Simulation summary

γ-titanium aluminide
functional: EAM (force field)
arithmetic mean of the Voigt and Reuss shear moduli: 22.54 GPa
Young's modulus E in the Hill approximation: 61.07 GPa
elastic modulus C11: 137.4 GPa
elastic modulus C12: 42.53 GPa
elastic modulus C13: 55.89 GPa
elastic modulus C33: 72.85 GPa
experiment: TiAl (L1_0 (gamma), P4/mmm): Young's modulus = 174.1 GPa (polycrystal, 298 K, single-phase, composition off-stoichiometric, electropolished, tensile test); TiAl (γ, P4/mmm): shear modulus = 70.1 GPa

SnPbBa₂F₈ (P4mm, #99)
functional: PET-MAD-S 1.6+D3(BJ) (machine-learned potential)
arithmetic mean of the Voigt and Reuss shear moduli: 20.32 GPa
Young's modulus E in the Hill approximation: 52.12 GPa
elastic modulus C11: 108.2 GPa
elastic modulus C12: -0.64 GPa
elastic modulus C13: 29.95 GPa
elastic modulus C33: 42.02 GPa

Ba2TiRuO6 (P4/mmm)
functional: SevenNet-l3i5 (machine-learned potential)
arithmetic mean of the Voigt and Reuss shear moduli: 82.24 GPa
Young's modulus E in the Hill approximation: 209.9 GPa
elastic modulus C11: 252.3 GPa
elastic modulus C12: 114.5 GPa
elastic modulus C13: 103.4 GPa
elastic modulus C33: 259.0 GPa

MgCdAl4O8 (F-43m)
functional: PBEsol
arithmetic mean of the Voigt and Reuss shear moduli: 81.52 GPa
Young's modulus E in the Hill approximation: 213.9 GPa
elastic modulus C11: 253.7 GPa
elastic modulus C12: 157.9 GPa
elastic modulus C44: 116.4 GPa

Al₂CoIr (P4/mmm, #123)
functional: SevenNet-l3i5 (machine-learned potential)
arithmetic mean of the Voigt and Reuss shear moduli: 85.28 GPa
Young's modulus E in the Hill approximation: 226.0 GPa
elastic modulus C11: 287.0 GPa
elastic modulus C12: 162.3 GPa
elastic modulus C13: 183.0 GPa
elastic modulus C33: 317.1 GPa

PbSrRu2O6 (Imm2)
functional: SevenNet-l3i5 (machine-learned potential)
arithmetic mean of the Voigt and Reuss shear moduli: 44.68 GPa
Young's modulus E in the Hill approximation: 123.1 GPa

zinc-blende ZrC (F-43m)
functional: LDA
arithmetic mean of the Voigt and Reuss shear moduli: 37.81 GPa
Young's modulus E in the Hill approximation: 105.2 GPa
elastic modulus C11: 191.2 GPa
elastic modulus C12: 145.0 GPa
elastic modulus C44: 52.63 GPa
experiment: ZrC (Fm-3m): shear modulus = 164.5 GPa; ZrC (cubic, Fm-3m): Young's modulus = 410 GPa

GaAg₂LuO₄ (P1, #1)
functional: MACE-MPA-0 (machine-learned potential)
arithmetic mean of the Voigt and Reuss shear moduli: 40.61 GPa
Young's modulus E in the Hill approximation: 109.7 GPa
max. Γ phonon freq. (computed cell): 599.0 1/cm
energy relative to the C2/m ordering: -7.453 meV/atom

GaInP₂ (P3m1, #156)
functional: PBEsol
arithmetic mean of the Voigt and Reuss shear moduli: 39.23 GPa
Young's modulus E in the Hill approximation: 99.83 GPa
elastic modulus C11: 127.0 GPa
elastic modulus C12: 48.60 GPa
elastic modulus C13: 37.36 GPa

SnS (Fm-3m), on the lattice of GeS
functional: r2SCAN
arithmetic mean of the Voigt and Reuss shear moduli: 32.55 GPa
Young's modulus E in the Hill approximation: 90.19 GPa
elastic modulus C11: 327.6 GPa
elastic modulus C12: 33.27 GPa
VRH Poisson's ratio: 0.386
experiment: SnS (Pnma): shear modulus = 23.1 GPa (at room temperature, from the speeds of sound, on a sintered polycrystal); unstrained SnS (Pnma): Young's modulus = 39.6 GPa (ultrasonic pulse echo), Poisson's ratio = 0.37 (ultrasonic pulse echo)

NbGaC₂ (P3m1, #156)
functional: PET-OMAD-S (machine-learned potential)
arithmetic mean of the Voigt and Reuss shear moduli: 46.73 GPa
Young's modulus E in the Hill approximation: 127.4 GPa
elastic modulus C11: 243.4 GPa
elastic modulus C12: 142.2 GPa
elastic modulus C13: 102.9 GPa
elastic modulus C33: 221.2 GPa

Ir₃Ta₃Ge₂Si (P6̄, #174)
functional: MACE-MPA-0 (machine-learned potential)
arithmetic mean of the Voigt and Reuss shear moduli: 71.02 GPa
Young's modulus E in the Hill approximation: 194.2 GPa
elastic modulus C11: 320.0 GPa
elastic modulus C12: 218.1 GPa
elastic modulus C13: 197.2 GPa
elastic modulus C33: 323.3 GPa

ZrSiC₂ (P3m1, #156)
functional: PET-OMat-S (machine-learned potential)
arithmetic mean of the Voigt and Reuss shear moduli: 47.77 GPa
Young's modulus E in the Hill approximation: 129.9 GPa
elastic modulus C11: 273.8 GPa
elastic modulus C12: 85.81 GPa
elastic modulus C13: 87.81 GPa
elastic modulus C33: 330.5 GPa

wurtzite gallium antimonide (P6₃mc, #186)
functional: PBE
arithmetic mean of the Voigt and Reuss shear moduli: 28.22 GPa
Young's modulus E in the Hill approximation: 70.05 GPa
elastic modulus C11: 86.15 GPa
elastic modulus C12: 28.79 GPa
elastic modulus C13: 18.84 GPa
elastic modulus C33: 100.7 GPa
experiment: GaSb (F-43m): Young's modulus = 85 GPa (polycrystal, 298 K); GaSb (phase not stated): shear modulus = 34.2 GPa (isotropic average)

CaZn3O4 (P3m1)
functional: MACE-MPA-0 (machine-learned potential)
arithmetic mean of the Voigt and Reuss shear moduli: 23.09 GPa
Young's modulus E in the Hill approximation: 64.57 GPa
elastic modulus C11: 150.2 GPa
elastic modulus C12: 85.75 GPa
elastic modulus C13: 79.09 GPa
elastic modulus C33: 162.1 GPa

wurtzite cadmium telluride (P6₃mc, #186)
functional: LDA
arithmetic mean of the Voigt and Reuss shear moduli: 14.75 GPa
Young's modulus E in the Hill approximation: 39.99 GPa
elastic modulus C11: 66.81 GPa
elastic modulus C12: 38.33 GPa
elastic modulus C13: 31.42 GPa
experiment: CdTe (F-43m): shear modulus = 14.2 GPa; CdTe (zincblende, F-43m): Young's modulus = 37 GPa